AgYF₂I₂ (R3m, rhombohedral), using the NaYF₂I₂ cell parameters by PBE+rVV10L => calculated band gap 0.67 eV
ordered Mg₀.₅Zn₀.₅Te (P-4m2, tetragonal) by GGA-PBE => unit-cell parameter a 4.472 Å, c-axis lattice parameter 6.392 Å, volumetric mass density 4.480 g cm⁻³, mean NN distance 2.724 Å, minimum distance from Mg to its nearest neighbors 2.801 Å, longest Mg bond length in the first coordination shell 2.801 Å
Ba₂ZrSnO₆ (P4/mmm, tetragonal), +2.4% biaxial strain parallel to (001) by LDA (remark: doubtful) => direction-averaged hole mass mh (harmonic mean) 1.105 m0
NbSSe, atomically thin sheet by GGA-PBEsol => density of states within about 0.2 eV of the Fermi energy 0.882 states/eV per atom
ordered MoS₁.₅Se₀.₅ (P3m1, trigonal) by HSE06@PBE => calculated smallest valence-to-conduction band gap at the same k-point 1.964 eV
MgZn3O4 (P3m1), -2.4% biaxial strain in the (11-20) plane by rigid-ion Morse (force field) => mean atomic volume 11.5 Å³/atom
Ca₃Cu₂O₄Cl₂ (I4/mmm, tetragonal), uniaxial [001] strain of -1.2% by GGA-PBEsol => density of states within about 0.4 eV of the Fermi energy 0.143 states/eV per atom, total energy per atom referenced to zero strain 0.385 meV/atom, σ_uniaxial (tensile > 0) -0.803 GPa
Li3PS4 (I-42m) by GGA-PBE => lowest Γ-point phonon frequency excluding acoustic modes (imaginary reported as negative) 98.61 cm⁻¹
AsP₄TaO₁₀ (Pc, monoclinic) by GGA-PBE => effective mass of electrons 1.60 m0
2H-WSe2 (P63/mmc), at 1.5 GPa by PBE+D3(BJ) => calculated band gap 0.78 eV [observed: WSe2 (2H, P63/mmc) at ambient pressure: band gap = 1.2 eV]
CdInAlO₄ (Imma, orthorhombic), +2.4% biaxial strain parallel to (001) by GGA-PBE => calculated smallest valence-to-conduction band gap at the same k-point 1.238 eV
EuSnN₂ (P3m1, trigonal), -0.8% biaxial strain parallel to (0001) by GGA-PBEsol => average Fermi velocity 0.872 10⁵ m/s, largest local spin magnetic moment μ_spin 6.465 μ_B
TiFeO₃ (Cmcm, orthorhombic) by MACE-MPA-0 (machine-learned potential) => mean atomic volume 10.2 Å³/atom [observed: TiFeO3 (R-3): volume = 10.53 Å³/atom (diffraction)]
Ni2In3 (P-3m1), +2% biaxial strain in the (0001) plane by PET-OMat-S (machine-learned potential) => lowest Γ-point phonon frequency excluding acoustic modes (imaginary reported as negative) 92.50 cm⁻¹
IrCuSbAs (P3m1, trigonal) by GGA-PBEsol => density of states within about 0.2 eV of the Fermi energy 0.635 states/eV per atom, average Fermi velocity 5.243 10⁵ m/s
TlMnBO₃ (P6₃/mmc, hexagonal) by PBE+U => mean atomic volume 12.9 Å³/atom
ZrSi₇C₈ (P3m1, trigonal) by GGA-PBEsol => effective mass of electrons 1.00 m0
Sn₃CuO₄ (P4mm, tetragonal) by rVV10 => mean atomic volume 17.3 Å³/atom
SnReS2Se2 (P3m1) by PBE+D3(BJ) => volumetric mass density 6.982 g cm⁻³, mean NN distance 2.547 Å, unit-cell parameter a 3.490 Å, c-axis lattice parameter 11.88 Å, mean bond length between the Sn site and its 6 nearest neighbours 2.642 Å
HfSiCSn (P3m1, trigonal) by GGA-PBE => mean atomic volume 18.3 Å³/atom
ZrSeTe, atomically thin sheet, uniaxially strained in-plane by +1.6%, normal to a shortest lattice vector, remaining dimensions unchanged by GGA-PBEsol => mean NN distance 2.736 Å, separation of the outermost nuclei along the surface normal 3.355 Å, minimum distance from Te to its nearest neighbors 2.899 Å, longest Te bond length in the first coordination shell 2.904 Å
KSc₂AgO₄ (C2/m, monoclinic) by LDA => effective mass of electrons 0.54 m0
ordered Zn₁.₅Mg₁.₅N₂ (P2/m, monoclinic) by HSE => calculated band gap 1.83 eV
ordered Sn₀.₂₅Si₀.₇₅C (P3m1, trigonal), +3% biaxial strain parallel to (0001) by HSE06@PBE => calculated band gap 2.13 eV